First-principles data

[Tersoff (force field)] Ge1 Si3 (space group P3m1, No. 156), under uniaxial strain of +1.6% in the [0001] direction: mean atomic volume = 20.8 Å³/atom
[HSE06] Cr1 N2 Ti1 (space group Pmm2, No. 25): calculated E_gap = 0.00 eV
[PBE0] Ag3 I2 Na3 O2 (space group P-4m2, No. 115): calculated Eg (direct) = 3.544 eV
[BKS (force field)] rutile-type silicon dioxide, P = 1.5 GPa: enthalpy relative to the Fd-3m phase = -221.2 meV per atom
[SevenNet-l3i5 (machine-learned potential)] TaWC2 (space group P4/mmm), +1.2% biaxial strain in the (001) plane: elastic strain energy = 5.638 meV per atom, mean in-plane stress σ∥ (positive = tensile) = 6.684 GPa
[PET-OMat-S (machine-learned potential)] Hf3 Sc1 Si8 Ti4 (space group Pm, No. 6): mean atomic volume = 16.2 Å³/atom
[GGA-PBEsol] Ru1 Ta2 W1 (space group P4/mmm, No. 123), under uniaxial strain of +1.5% in the [110] direction: average lateral strain = -0.482 %
[GGA-PBEsol] Ge1 Si4 Sn1 (space group Cm, No. 8), under uniaxial strain of +1.6% in the [100] direction: mean atomic volume = 24.6 Å³/atom
[GGA-PBE] B1 Mo1 Ni1 (space group Pnma, No. 62): maximum site-projected spin moment = 0.000 μ_B
[CHGNet 0.3.0 (machine-learned potential)] Ge2 Se1 Te1 (space group R3m, No. 160), ε_biax = -3% in the (0001) plane: mean atomic volume = 25.2 Å³/atom
[rev-vdW-DF2] cubic germanium monosulfide (space group Fm-3m, No. 225): mean atomic volume = 19.8 Å³/atom [observed: GeS (Pnma): volume = 20.48 Å³/atom (diffraction)]
[GGA-PBE] Sn (space group Imma): electronic DOS in a window of about ±0.4 eV centered on the Fermi energy = 0.504 states/eV per atom
[GGA-PBEsol] Ca2 O6 Sn1 Ti1 (space group P4/mmm, No. 123): incompressibility = 175 GPa
[GGA-PBE] PbCdTe2 (space group P3m1), at 2 GPa (remark: doubtful): reciprocal of the direction-averaged inverse hole effective mass = 0.454 m_e
[LDA] As1 Fe1 Mn1 (space group P4/nmm, No. 129): electronic DOS in a window of about ±0.4 eV centered on the Fermi energy = 0.778 states/eV per atom, maximum site-projected spin moment = 3.369 μ_B [observed: ordered moment = 3.6 μB (Cu2Sb type, for Mn, M(II) site, mainly Mn)]
[GGA-PBE] FeCuB (space group Fdd2): magnetization M = 0.21 Bohr magnetons per atom
[GGA-PBE] Gd1 O8 V2 Y1 (space group I-4m2, No. 119): density ρ = 4.763 g/cm³, avg. NN distance rNN = 1.824 angstrom, lattice parameter a = 7.235 angstrom, unit-cell edge length c = 6.341 angstrom, average of the 8 shortest interatomic distances from the Y site = 2.393 angstrom
[r²SCAN] C2 Ca3 Ge2 Hf3 (space group P-4m2, No. 115): density ρ = 6.996 g/cm³, avg. NN distance rNN = 2.451 angstrom, lattice parameter a = 4.606 angstrom, unit-cell edge length c = 9.231 angstrom, average of the 12 shortest interatomic distances from the Ge site = 3.260 angstrom
[r2SCAN+rVV10] Cd1 F6 Pb2 (space group I4/mmm, No. 139), at the lattice parameters of Pb2ZnF6: calculated E_gap = 2.76 eV
[r²SCAN] fcc Fe (space group Fm-3m) (remark: not the ground state; doubtful): mean atomic volume = 12.1 Å³/atom [observed: volume = 11.58 Å³/atom (diffraction)]
[rVV10] Sn4Ge4Se7Te (space group Pm): lattice parameter a = 9.024 angstrom, unit-cell edge length b = 4.152 angstrom, unit-cell edge length c = 11.82 angstrom, density ρ = 5.424 g/cm³, avg. NN distance rNN = 2.718 angstrom, conventional-cell β = 91.87 °
[LDA] Cl2 Cu1 Li1 (space group R-3m, No. 166), P = 3 GPa: electron band mass = 0.37 m_e
[GGA-PBEsol] P1 Se1 V2 (space group P-6m2, No. 187): density ρ = 6.321 g/cm³, avg. NN distance rNN = 2.401 angstrom, lattice parameter a = 3.184 angstrom, unit-cell edge length c = 6.337 angstrom, average of the 6 shortest interatomic distances from the P site = 2.374 angstrom
[GGA-PBE] KLiNb2O6 (space group R3): electron band mass = 0.90 m_e